DFT results

In the lab, unstrained ZnGeN2 (Pna21) shows a volume of 11.40 Å³/atom (diffraction). Calculations on ZnGeN₂ (space group R3̄m) (+1% (101̄0) biaxial strain) with PBEsol yield a volume of 9.6 A^3/atom.
With PET-OMat-S (machine-learned potential), we obtain for KTi2TaO6 (space group P4mm) (at 15 GPa) (remark: not the ground state) a volume of 11.7 A^3/atom.
In experiments on CdCl2 (R-3m), the volume is 24.94 Å³/atom (diffraction). Calculations on CdCl₂ (space group R3̄m) with r2SCAN+D3(BJ)-ATM yield a volume of 25.0 A^3/atom.
Calculations on HfW₂MoN₄ (space group P3̄m1) (+2.4% (112̄0) biaxial strain) with PET-MAD-S 1.6 (machine-learned potential) yield a volume of 10.7 A^3/atom.
Calculations on Lu2FeCoC2 (space group Pmmm) (+2.4% biaxial strain in the (100) plane) with PET-OMat-S (machine-learned potential) yield a volume of 14.9 A^3/atom.
Measurements on AlAs (F-43m) find a volume of 22.67 Å³/atom (diffraction). With LDA, we obtain for rocksalt AlAs a volume of 17.8 A^3/atom.
Calculations on luzonite-type In₀.₇₅Ga₀.₂₅As (space group P4̄3m) (+3% (001) biaxial strain) with PBE yield a volume of 29.1 A^3/atom.
In the lab, TaCr2 (P63/mmc) at ambient pressure shows a volume of 14.11 Å³/atom (diffraction). With SevenNet-l3i5 (machine-learned potential), we obtain for hexagonal Laves phase TaCr₂ (external pressure of 20 GPa) a volume of 13.0 A^3/atom.
With PBE, we obtain for HfNbCl₆ (space group Fm3̄m) a volume of 29.9 A^3/atom.
With PBE+U, we obtain for GeCr₂O₄ (space group I2₁2₁2₁) a volume of 12.3 A^3/atom.
Experimentally, unstrained NaGa4 (I4/mmm) has a volume of 19.96 Å³/atom (diffraction). With AM05, we obtain for NaGa₄ (space group I4/mmm) (+0.5% [001] uniaxial strain) a volume of 19.9 A^3/atom.
Experiment gives AgBr (Fm-3m) a volume of 24.04 Å³/atom (diffraction). Calculations on rocksalt AgBr (space group Fm3̄m) with PET-OMat-S (machine-learned potential) yield a volume of 24.9 A^3/atom.
When unstrained ZrN (Fm-3m) is measured, the volume is 11.99 Å³/atom (diffraction). Calculations on rocksalt ZrN (+0.75% (001) biaxial strain) with r²SCAN yield a volume of 12.2 A^3/atom.
With PBE, we obtain for Sm2TiAlO6 (space group R-3) a volume of 11.4 A^3/atom.
With PBE, we obtain for Sr2LaBiO6 (space group P4/mmm) a volume of 17.6 A^3/atom.
Experiment gives Al2Cu (I4/mcm) a volume of 14.96 Å³/atom (diffraction). Calculations on fluorite-type Al₂Cu with PBE+D3(BJ) yield a volume of 15.6 A^3/atom.
Calculations on Mg2Zn2S3Se (space group P1) (P1 order with 67% unlike pairs) with PET-OMat-S (machine-learned potential) yield a volume of 22.5 A^3/atom.
With PET-MAD-S 1.6 (machine-learned potential), we obtain for CdZnSi (space group P6̄m2) (external pressure of 4 GPa) a volume of 17.7 A^3/atom.
In the lab, BaZrO3 (Pm-3m) shows a volume of 14.73 Å³/atom (diffraction). With TPSS, we obtain for cubic perovskite BaZrO₃ a volume of 15.0 A^3/atom.
With PBEsol, we obtain for MgZnO2 (space group Pmc21) (-0.8% uniaxial strain along [100]) a volume of 11.8 A^3/atom.
Experimentally, Sn (I4/mmm) has a volume of 29.51 Å³/atom (diffraction). With r²SCAN, we obtain for body-centered tetragonal Sn (space group I4/mmm) a volume of 27.1 A^3/atom.
Calculations on Si₃Ge₂Sn (space group Imm2) (-1.2% (001) biaxial strain) with r²SCAN yield a volume of 22.8 A^3/atom.
Calculations on ordered Ge₀.₄Si₀.₆ (space group C2/m) (-2% (001) biaxial strain) with GFN1-xTB (tight binding) yield a volume of 22.3 A^3/atom.
With PBEsol, we obtain for AlBN₂ (space group R3m) a volume of 8.2 A^3/atom.
Calculations on ordered Ge₀.₂₅Si₀.₇₅ (space group P3m1) (-1.2% (0001) biaxial strain) with GFN1-xTB (tight binding) yield a volume of 22.1 A^3/atom.
Calculations on MgTiCo₆C₂ (space group P4/mmm) (+1% [100] uniaxial strain) with MACE-MPA-0 (machine-learned potential) yield a volume of 10.6 A^3/atom.
With r²SCAN, we obtain for Th₃B₂C₃ (space group P2/m) a volume of 16.2 A^3/atom.
With PBEsol, we obtain for SrPbZr₂O₆ (space group I4̄2m) (+1.5% (001) biaxial strain) a volume of 14.1 A^3/atom.
Experimentally, unstrained Ni2P (P-62m) has a volume of 11.17 Å³/atom (diffraction). Calculations on hexagonal Ni₂P (-2.4% [0001] uniaxial strain) with r²SCAN yield a volume of 10.8 A^3/atom.
Calculations on Ag2Ga2TeSe3 (space group Fmm2) with PBE yield a volume of 27.1 A^3/atom.
Measurements on unstrained CuS (P63/mmc) find a volume of 16.97 Å³/atom (diffraction). Calculations on CuS (space group P4₂/mmc) (+0.8% [100] uniaxial strain) with MACE-MPA-0 (machine-learned potential) yield a volume of 18.1 A^3/atom.
When Sc (Fm-3m) is measured, the volume is 23.41 Å³/atom (diffraction). With MACE-MPA-0 (machine-learned potential), we obtain for face-centered cubic Sc a volume of 24.7 A^3/atom.